wurtzite cadmium telluride (No. 186) / DFT (PBE) (remark: without LO-TO splitting) / highest phonon wavenumber at q = 0 (without LO–TO splitting): 135 cm⁻¹ [experiment: CdTe (F-43m): highest zone-centre phonon 141 cm⁻¹ (Raman scattering)]
Si2CGe (No. 122), (001) plane strained biaxially by -1% / GFN1-xTB (tight binding) (remark: doubtful) / harmonic average of the effective mass of holes over crystal directions: 1.410 m0
rock-salt CaS (Fm-3m) / DFT (PBE) / electron effective mass m*: 0.43 m0
BiVSe4 (No. 187), under biaxial strain of +1.5% in the (0001) plane, other dimensions fixed / AM05 / D(E) averaged from about 0.2 eV below to about 0.2 eV above EF: 0.558 states/eV per atom / spin polarisation in the vicinity of the Fermi level: -10.90 % / highest spin moment of any atom: 1.065 μB
LaYAl2O6 (No. 121) / WC / electron effective mass m*: 0.65 m0
Ba2TiSnO6 (P4/mmm), -1% uniaxial strain along [001] / rigid-ion Morse (force field) / atomic volume: 13 A^3/atom
InVC2 (R3m), +4.5% biaxial strain in the (11-20) plane / B3LYP / calculated smallest direct gap: 2.048 eV
TiTa2NbCo8 (No. 160), +1.6% strain applied along the [0001] axis / DFT (PBEsol) / net magnetization: 0.1 Bohr magnetons per atom
D03 Cu3Al / r2SCAN meta-GGA / atomic volume: 12 A^3/atom
wurtzite boron nitride, (0001) plane strained biaxially by +1.2% / revPBE+D3 / energy difference ΔE with respect to the unstrained lattice: 5.661 meV/atom / average in-plane normal stress (+ tensile, − compressive): 12.53 GPa
In2AlAs3 (No. 156) / r²SCAN0 / calculated smallest direct gap: 1.867 eV
Pd (Fm-3m), +1% biaxial strain in the (001) plane / DFT (PBEsol) / D(E) averaged from about 0.2 eV below to about 0.2 eV above EF: 2.118 states/eV per atom / average Fermi velocity: 2.971 10⁵ m/s / energy difference ΔE with respect to the unstrained lattice: 1.327 meV/atom / average in-plane normal stress (+ tensile, − compressive): 1.405 GPa
ReO3-type tungstic oxide / rSCAN (remark: doubtful: it includes the strain energy of another functional's geometry) / total energy with respect to the P4/nmm structure: 37.05 meV/atom
zinc(II) sulfide (ZnS) (No. 180) / PBE+D3 (remark: without LO-TO splitting) / highest phonon wavenumber at q = 0 (without LO–TO splitting): 339 cm⁻¹ [experiment: ZnS (F-43m): highest zone-centre phonon 277 cm⁻¹ (Raman scattering at room temperature)]
AuAg9In2 (No. 65), (001) plane strained biaxially by +1.2% / DFT (PBE) / longest center-to-vertex distance in the Au coordination polyhedron: 3.006 angstrom / lattice strain perpendicular to the (001) planes: -1.915 %
PbSnO2 (No. 129), (001) plane strained biaxially by +1.6% / PET-OMAD-S+D3(BJ) (machine-learned potential) / atomic volume: 18 A^3/atom